First-principles data

* Ni$_{2}$Ti$_{2}$GeSi in Pmc2$_{1}$, No. 26, (010) facet, 7.0 Å film: r²SCAN mean NN distance 2.391 Å, film thickness (nucleus to nucleus) 5.654 Å, closest atom–atom distance 2.257 Å
* In$_{2}$Hf$_{5}$ in C2/m, No. 12: GGA-PBEsol (remark: without LO-TO splitting) ω$_{max}$(Γ) 161 cm^-1
* Bi$_{2}$BaF$_{12}$ in P$\bar{1}$, No. 2, freestanding sheet, 1 layer: HSE06+D3(BJ) IP 12.29 eV
* Cs3ReO4 in Imm2: HSE calculated largest energy gap near the Fermi level 2.988 eV, calculated E$_{LUMO}$ − E$_{HOMO}$ 2.988 eV
* Cd7ZnS8 in Amm2, In substituting for Cd (site 2 of 5), 1 in 14: r²SCAN lattice constant a 4.119 Å, lattice parameter b 8.261 Å, length of lattice vector c 23.37 Å, average bond length at the dopant site (4 nearest neighbors) 2.555 Å, change in average atomic volume 1.113 %
* VMoSe$_{2}$Te$_{2}$ in P3m1, No. 156, point defect Sc$_{V}$, 1 in 4: HSE (remark: doubtful: it includes the strain energy of another functional's geometry) substitution energy -0.95 eV
* RuSc$_{2}$LiO$_{6}$ in P2$_{1}$/c, No. 14, neutral point defect V$_{Ru}$, 40-atom cell: M06-SX (remark: not the ground state; doubtful: a hybrid seldom loses a moment, so this one has probably kept a false state from its start) calculated largest energy gap near the Fermi level 0.761 eV, calculated E$_{LUMO}$ − E$_{HOMO}$ 0.761 eV, total spin magnetic moment of the cell 0.000 μB, largest single-site spin moment (m$_{max}$) 1.504 μB
* SrGeO3 in Pm-3m, Ta substituting for Sr, 1 in 8: r²SCAN calculated largest energy gap near the Fermi level 1.109 eV, calculated E$_{LUMO}$ − E$_{HOMO}$ 0.000 eV; vs experiment: undoped SrGeO3 (cubic perovskite, Pm-3m): band gap = 2.7 eV
* cinnabar (mercury(II) sulfide) in P3$_{2}$21, No. 154, point defect Ge$_{S}$, 1 in 12: HSE06+D3(BJ) substitution energy 2.46 eV
* RbCdInCl6 in P312: N12 (remark: doubtful: it includes the strain energy of another functional's geometry) formation energy per atom -1.30 eV atom⁻¹
* titanous fluoride in Pm$\bar{3}$m, No. 221, point defect Ru$_{Ti}$, 1 in 8: r²SCAN substitution energy 6.57 eV
* Ga$_{3}$AlCa$_{4}$O$_{10}$ in C2, No. 5: N12 (remark: doubtful) reciprocal of the direction-averaged inverse hole effective mass 1.384 m₀
* Ag2CdGeS4 in Pmn21, W substituting for Ag, 1 in 8: TM (remark: doubtful: it includes the strain energy of another functional's geometry) substitution energy 3.09 eV
* Ca2LaCu in P4mm, Au substituting for Cu, 1 in 8: r²SCAN lattice constant a 3.667 Å, length of lattice vector c 9.686 Å, average bond length at the dopant site (8 nearest neighbors) 3.142 Å, change in average atomic volume 0.573 %
* LaSrAs$_{2}$O$_{8}$ in I$\bar{4}$, No. 82, point defect Pb$_{As}$ (site 1 of 2), 1 in 4: HSE (remark: doubtful: it includes the strain energy of another functional's geometry) substitution energy 5.95 eV
* Sn$_{2}$Nb in I4/mmm, No. 139: HSE calculated VBM–CBM gap 0.00 eV; vs experiment: Sn2Nb (Fddd): band gap = 0 eV (a metal, no gap)
* Co$_{5}$Hf$_{2}$B$_{4}$ in Fmmm, No. 69: rMS-RPBEl electronic DOS in a window of about ±0.4 eV centered on the Fermi energy 0.470 states/eV per atom
* Ga4TeSeS2, As_Se in a sheet, 1 in every 4 substituted: r²SCAN (remark: doubtful) E$_{vac}$ − E$_{CBM}$ 5.20 eV
* ordered HfSe$_{1.5}$Te$_{0.5}$ in P3m1, No. 156, neutral point defect Te$_{Se}$ (site 6 of 6), 36-atom cell: rVV10 electronic DOS in a window of about ±0.4 eV centered on the Fermi energy 0.223 states/eV per atom
* HgCu$_{2}$SiSSe$_{3}$ in Cm, No. 8, (010) facet, 12.0 Å film: HSE calculated VBM–CBM gap 1.56 eV
* ordered Hf$_{0.5}$Zr$_{0.5}$Ga in I4$_{1}$md, No. 109, (110) facet, 6.8 Å film: HISS (remark: doubtful: it includes the strain energy of another functional's geometry) surface energy γ 1.88 J/m²
* BiInAg in Immm, No. 71, (001) facet, 11.7 Å film: HISS (remark: doubtful) electronic DOS in a window of about ±0.2 eV centered on the Fermi energy 0.481 states/eV per atom
* CrPS$_{3}$Te in C2/m, No. 12: mTASK magnetic moment 0.50 μB per atom
* GaAl3P2As2 in P-4m2, Ge substituting for Al (next to 4 As), 1 in 12: AM05 substitution energy 1.48 eV